Computed values

Q: What does DFT-PBEsol give for CaPb2B2Se6 (C2/m, No. 12)?
A: The volume is 25 Å³ per atom.

Q: What does DFT (LDA) give for NaBaCdSb (F-43m)?
A: The polycrystalline shear modulus in the Voigt-Reuss-Hill approximation is 11.29 GPa, the modulus of elasticity (Hill average) is 30.19 GPa, the stiffness matrix element C11 is 47.64 GPa, the stiffness matrix element C12 is 22.48 GPa and the stiffness matrix element C44 is 10.50 GPa.

Task: estimate the HSE12s result for Rh7Zn (Fm-3m).
Answer: DOS within ~0.2 eV of E_F 0.614 states/eV per atom, polycrystalline shear modulus in the Voigt-Reuss-Hill approximation 140.8 GPa, modulus of elasticity (Hill average) 359.8 GPa, stiffness matrix element C11 408.3 GPa, stiffness matrix element C12 199.7 GPa and stiffness matrix element C44 172.2 GPa

Q: What does DFT-r2SCAN give for CdLaPO (R-3m, No. 166)?
A: The harmonic mean of the directional hole effective masses is 0.468 mₑ.

Task: estimate the DFT-PBEsol result for CdNa2SiSeS3 (Cmc2_1, No. 36).
Answer: volume 21 Å³ per atom

Q: What does DFT-r2SCAN give for MnCo2Fe9 (P4/mmm, No. 123)?
A: The ΔH_f is 0.0 eV per atom.

Task: estimate the PET-OMat-S (machine-learned potential) result for CoNiAl2 (I4/mmm).
Answer: ΔH_f -0.6 eV per atom

Q: What does SG4 give for MoCrNb2Ta8 (I4/mmm, No. 139)?
A: The DOS within ~0.4 eV of E_F is 1.211 states/eV per atom.

Q: What does DFT-r2SCAN give for Ba3S (Cmme)?
A: The DOS within ~0.2 eV of E_F is 0.702 states/eV per atom.

Q: What does BLYP give for Pt5CoFe (R3m, No. 160)?
A: The DOS within ~0.2 eV of E_F is 1.003 states/eV per atom, the spin polarization near the Fermi level is -23.95 % and the largest local spin magnetic moment μ_spin is 2.914 μ_B.

Q: What does DFT-HSE06 give for CuEuAs (I4_1md, No. 109) (remark: doubtful: it includes the strain energy of another functional's geometry)?
A: The ΔH_f is -0.9 eV per atom.

Task: estimate the DFT-HSE06 result for Co2Ti5Ta (P-4m2, No. 115).
Answer: DOS within ~0.2 eV of E_F 0.801 states/eV per atom

Task: estimate the SevenNet-l3i5 (machine-learned potential) result for Pd7Hf (Fm-3m, No. 225) (external pressure of 3 GPa).
Answer: bulk modulus B_0 203 GPa

Task: estimate the DFT-r2SCAN result for HfRu2Cu (P4/mmm).
Answer: DOS within ~0.2 eV of E_F 1.058 states/eV per atom and ⟨v_F⟩ 3.561 10⁵ m/s

Q: What does r²SCAN+rVV10 give for PtZrSe3Te (Pm) (+0.75% uniaxial strain along [001])?
A: The DOS within ~0.2 eV of E_F is 0.128 states/eV per atom, the E_strained − E_unstrained is 0.335 meV/atom and the tension-positive uniaxial stress is 0.599 GPa.

Q: What does PET-OMAD-S (machine-learned potential) give for ordered VZr0.5Ti0.5Si2 (Pm, No. 6) (remark: without LO-TO splitting)?
A: The highest phonon wavenumber at q = 0 (without LO–TO splitting) is 478 cm-1.

Q: What does GAM give for ordered Hg0.25Zn0.75S (R3m, No. 160)?
A: The electron effective mass m* is 0.16 mₑ.

Task: estimate the DFT-PBEsol result for RuTi3 (Fm-3m, No. 225).
Answer: magnetization M 0.0 μB/atom

Task: estimate the B3PW91 result for SnTi2HfS8 (P3m1, No. 156).
Answer: calculated E_g^dir 1.696 eV

Task: estimate the DFT-PBEsol result for CoPtFe5Mn (Amm2, No. 38) (external pressure of 2.5 GPa).
Answer: lattice constant a 2.825 angstrom, b 8.135 angstrom, lattice constant c 8.120 angstrom, ρ_calc 10.47 g/cc, mean NN distance 2.430 angstrom and minimum first-shell distance around Mn 2.408 angstrom

Q: What does r²SCAN+D3(BJ) give for SnIrS4 (P2/m, No. 10)?
A: The volume is 19 Å³ per atom.

Task: estimate the DFT-r2SCAN result for Mg2Au2Ga (Immm) (+3% biaxial strain in the (010) plane).
Answer: DOS within ~0.2 eV of E_F 0.288 states/eV per atom, E_strained − E_unstrained 12.16 meV/atom and average in-plane stress (tensile positive) 3.594 GPa

Q: What does r²SCAN+rVV10 give for C8H2Cl4O4 (C2/m) (at 3 GPa)?
A: The calculated E_g^dir is 3.632 eV.

Task: estimate the DFT-PBEsol result for CrSrO2 (P4/mmm, No. 123) (+2% biaxial strain in (100), no Poisson relaxation).
Answer: largest local spin magnetic moment μ_spin 2.905 μ_B, E_strained − E_unstrained 7.963 meV/atom and average in-plane stress (tensile positive) 4.970 GPa

Task: estimate the mTASK result for NiPtHf2Ge2 (R3m, No. 160) (lattice parameters set to Ti2PtNiGe2 values).
Answer: calculated E_g^dir 1.759 eV

In the lab, C7H5Br2NO2 (P-1) at ambient pressure shows a volume of 12.35 Å³/atom (293 K, diffraction).
Q: What does HSE06+D3(BJ) give for C7H5Br2NO2 (P-1, No. 2) (external pressure of 2 GPa)?
A: The volume is 11 Å³ per atom.

Q: What does DFT-PBEsol give for InCoRh2 (I4/mmm, No. 139)?
A: The bulk modulus B_0 is 199 GPa.

Task: estimate the DFT-r2SCAN result for LuScTa2O8 (P2) (+1.5% biaxial strain in the (100) plane, other dimensions held).
Answer: mean NN distance 1.979 angstrom, minimum first-shell distance around Sc 2.133 angstrom and maximum distance from Sc to its first-shell neighbors 2.225 angstrom

Q: What does r²SCAN+SOC give for SnAuSc (P-62m, No. 189)?
A: The DOS within ~0.2 eV of E_F is 0.414 states/eV per atom.

Task: estimate the r²SCAN+D3(BJ) result for C14H4S12 (P-1, No. 2) (-3% biaxial strain in (001), no Poisson relaxation).
Answer: E_strained − E_unstrained 2.805 meV/atom and average in-plane stress (tensile positive) -1.256 GPa

Task: estimate the DFT-r2SCAN result for Cr2Ti3 (I4/mmm, No. 139).
Answer: DOS within ~0.2 eV of E_F 1.509 states/eV per atom

Task: estimate the M06-SX result for Pt4VS3Se7 (P3m1, No. 156).
Answer: magnetization M 0.1 μB/atom